How well do first-principles methods describe α-Ga4GeO8 (C2/m)?

### Volume
| source | value | notes |
|---|---|---|
| DFT-LDA | 10.72 Å³/atom | calculated |
| PBE+D3(BJ) | 11.12 Å³/atom | calculated |
| DFT (r2SCAN) | 10.85 Å³/atom | calculated |
| MACE-MPA-0 (machine-learned potential) | 11.3 Å³/atom | calculated |
| the RPA on the volume (on r2SCAN's orbitals) | 10.82 Å³/atom | calculated |
| r2SCANh | 10.75 Å³/atom | calculated |
| hybrid DFT (HSE06) | 10.86 Å³/atom | calculated |
| revPBE+D3 | 11.35 Å³/atom | calculated |
| SevenNet-l3i5+D3(BJ) (machine-learned potential) | 11.11 Å³/atom | calculated |
| DFT (PBE) | 11.36 Å³/atom | calculated |
| DFT (PBEsol) | 10.95 Å³/atom | calculated |
| GFN1-xTB (tight binding) | 11.52 Å³/atom | calculated |
| SevenNet-l3i5 (machine-learned potential) | 11.33 Å³/atom | calculated |
| PET-MAD-S 1.6 (machine-learned potential) | 10.88 Å³/atom | calculated |
| measured | 10.84 Å³/atom | diffraction |